With r2SCAN, we obtain for Mn2Ga5 (space group No. 127) a local magnetic moment on Mn of 2.87 Bohr magnetons. In the lab, it shows an ordered moment of 1.777 μB (for Mn, neutron diffraction).